Calculated properties

r2SCAN gives Cd₃S₂Se (space group #156) an E_f of -0.8 eV per atom. GW (G0W0 from PBE) gives Ba₂ZrSnO₆ (space group #123) a calculated direct gap Eg,dir of 5.306 eV. In experiments on BaZr0.5Sn0.5O3 (alloy, Pm-3m), the band gap is 4.2 eV (UV-vis diffuse reflectance at room temperature). HSE06@PBE predicts that PbGe2SiO8 (space group C2) (on the lattice of SnGe2SiO8) has a calculated E_gap of 3.2 eV. PBEsol gives ZrTa₂Mo₃C₆ (space group #10) (+2.4% biaxial strain in the (001) plane) a calculated E_gap of 0.0 eV.